LaAl2Si2 in P-3m1, no. 164 by DFT (r2SCAN) -> cell volume per atom 21.7 Å³/atom
Hf3TiCN3 in Pmm2, no. 25 by PET-OMAD-S (machine-learned potential) -> cell volume per atom 11.1 Å³/atom
In2Al3N5 in R3m by DFT (r2SCAN) -> cell volume per atom 12.4 Å³/atom
Ca3Sn2PbTe6 in C2/m by PET-OMat-S (machine-learned potential) -> cell volume per atom 33.4 Å³/atom
Cu2Al5 in C2/m by HISS -> cell volume per atom 14.9 Å³/atom
RbIrF6 in R-3m, no. 166 by SCAN+rVV10 (remark: doubtful) -> cell volume per atom 15.4 Å³/atom
Ga3AlN2Sb2 in P3m1, no. 156 by SevenNet-0 (machine-learned potential) -> cell volume per atom 18.5 Å³/atom
MgCdNb2S7 in C2, no. 5 by MS1 -> cell volume per atom 25.8 Å³/atom
MnCo5Ni2 in I4/mmm, no. 139 by DFT (r2SCAN) -> cell volume per atom 11.1 Å³/atom
In4PAsSb2 in Pmm2, at 3 GPa by MS1 -> cell volume per atom 29.4 Å³/atom
Na2N3I in P4/mbm by DFT (r2SCAN) -> cell volume per atom 18.8 Å³/atom
CuAlS2 in P6_3/mmc, no. 194, [11-20] axis strained uniaxially by +1.2% by vdW-DF-C09 -> cell volume per atom 18.7 Å³/atom [measured: unstrained CuAlS2 (I-42d): volume 18.57 Å³/atom (diffraction)]